DFT results

According to rev-vdW-DF2, β-tin selenide has a V/N of 26.8 Å³ per atom. Measurements on SnSe (Fm-3m) find a volume of 27.27 Å³/atom (diffraction). At the EAM (force field) level, monoclinic Ni$_{2}$AgCu$_{3}$ (Pm) (+1.2% biaxial strain in the (001) plane) shows an elastic strain energy of 1.837 meV per atom and a ⟨σ$_{∥}$⟩ (tension positive) of 1.863 GPa. According to PBE+D3(BJ), hexagonal SnReS$_{4}$ (P$\bar{6}$m2) (remark: without LO-TO splitting) has a top zone-centre optical mode of 397 cm^-1. At the PBE level, trigonal Ta$_{2}$Nb$_{5}$VN$_{8}$ (P3m1) (at 3 GPa) shows a calculated E$_{g}$ of 0.00 eV. According to r2SCAN, orthorhombic MnNi$_{2}$O$_{3}$ (Immm) has a largest local magnetic moment (spin contribution) of 4.420 Bohr magnetons. At the PBEsol level, orthorhombic MgZnSnO$_{4}$ (Imma) (+3% biaxial strain in the (001) plane) shows a d$_{max}$ from Zn to its first coordination shell of 2.148 Å and a (001) out-of-plane strain of -3.937 %. At the PBE+D3(BJ) level, alpha-silicon nitride (P31c) (-1% biaxial strain in the (0001) plane) shows a harmonic average of the effective mass of holes over crystal directions of 1.504 m₀. According to rev-vdW-DF2, an atomically thin sheet of ordered GeS$_{0.25}$Se$_{0.25}$Te$_{0.5}$ (remark: doubtful) has an ionization potential (IP) of 4.72 eV. At the PBE level, cubic V$_{6}$AlSb (Pm$\bar{3}$) shows a N(E) within ~0.2 eV of E$_{F}$ of 1.542 states/eV per atom. According to revPBE, rhombohedral ordered Ga$_{1.5}$Al$_{0.5}$O$_{3}$ (R3) (+1.5% uniaxial strain along [0001], other dimensions held) has a calculated minimum vertical band gap of 3.314 eV. When Ga1.5Al0.5O3 (alloy, monoclinic beta, C2/m) is measured, the band gap is 5.15 eV (film, XPS energy loss onset). According to r2SCAN, rhombohedral ordered Mg$_{0.75}$Zn$_{0.25}$O (R$\bar{3}$m) has a V/N of 9.4 Å³ per atom. According to PBEsol, rhombohedral ordered Ba$_{0.5}$Sr$_{0.5}$ZrO$_{3}$ (R3m) (+0.75% biaxial strain in the (0001) plane) has a (0001) out-of-plane strain of -0.632 %.